{"compound": "rock-salt lithium chloride", "system": "(001) surface plane, 7.7 Å slab", "method": "LAK", "computed E_g [eV]": 6.7, "measured": "bulk LiCl (rock salt, Fm-3m): band gap = 9.4 eV (mostly low-temperature values)"}
{"compound": "wurtzite gallium monophosphide", "method": "HSE06@PBE", "computed minimum direct band gap [eV]": 2.161, "measured": "GaP (wurtzite, P63mc): band gap = 2.13 eV (nanostructure, 4 K)"}